First-principles data

compound	symmetry	system	measured	functional	result
intermetallic Sr$_{2}$IrPtSn$_{4}$	#38	recoil-free γ-ray resonance absorption by tin-119	-	DFT (r2SCAN)	mean isomer shift against CaSnO3 or SnO2 1.96 mm/s
barringerite (Fe$_{2}$P)	-	-	saturation moment per atom = 0.9567 μB (hexagonal Fe2P type, magnetisation)	DFT (r2SCAN)	magnetisation 1.11 T; spin polarisation at Fermi level -62 %